| compound | symmetry | system | functional | remark | highest phonon wavenumber at q = 0 (without LO–TO splitting) [1/cm] | lab value |
|---|---|---|---|---|---|---|
| GeSiO4 | I-4 | - | GGA-PBEsol | without LO-TO splitting | 992 | - |
| InFeCrO4 | R3m | - | PET-OMat-S (machine-learned potential) | without LO-TO splitting | 590 | - |
| hexagonal WOSe | No. 187 | - | rev-vdW-DF2 | without LO-TO splitting | 672 | - |
| TlIn2 | P6/mmm | on the lattice of TlBi2 | r2SCAN meta-GGA | doubtful: differences from other cells or methods may come from unequal k-meshes, smearings or other settings; without LO-TO splitting | 67 | - |
| hexagonal RhRu3 | No. 187 | -1.5% biaxial strain in the (0001) plane | PET-MAD-S 1.6 (machine-learned potential) | without LO-TO splitting | 240 | - |
| orthorhombic Nb2TiSi6 | No. 21 | - | PET-OMat-S (machine-learned potential) | without LO-TO splitting | 390 | - |
| orthorhombic In3P2Sb | No. 44 | - | BLYP | without LO-TO splitting | 283 | In3P2Sb (alloy, F-43m): highest zone-centre phonon = 295 cm⁻¹ (film, room-temperature Raman scattering) |
| Sn2GeSiO8 | Cmmm | - | GGA-PBE | without LO-TO splitting | 774 | - |
| Zr6TiGeO16 | C2 | - | SevenNet-l3i5+D3(BJ) (machine-learned potential) | without LO-TO splitting | 752 | - |
| SnBi | Fm-3m | - | r2SCAN meta-GGA | without LO-TO splitting | 68 | - |
| orthorhombic ordered Si0.5Ge0.5 | No. 51 | -0.5% biaxial strain in the (001) plane | GGA-PBE | without LO-TO splitting | 471 | Si0.5Ge0.5 (diamond-type random alloy, Fd-3m): highest zone-centre phonon = 490 cm⁻¹ (film, 300 K, Raman scattering) |
| trigonal ordered Mg0.5Cd0.5Te | No. 156 | +0.75% biaxial strain in the (0001) plane | GGA-PBEsol | without LO-TO splitting | 242 | - |
| trigonal Hg3Mg3S5Se | No. 156 | - | PET-OMat-S (machine-learned potential) | without LO-TO splitting | 354 | - |
| 1T-titanium disulfide | - | +2% biaxial strain in the (0001) plane, other dimensions held | r²SCAN+rVV10 | without LO-TO splitting | 360 | - |
| orthorhombic NbHf2Sc | No. 25 | - | SevenNet-0 (machine-learned potential) | doubtful: it relaxed to a cell whose proportions differ from the given one's by over 8%; without LO-TO splitting | 139 | - |
| trigonal Al5GaP3As3 | No. 156 | -1% biaxial strain in the (0001) plane | r2SCAN meta-GGA | without LO-TO splitting | 469 | - |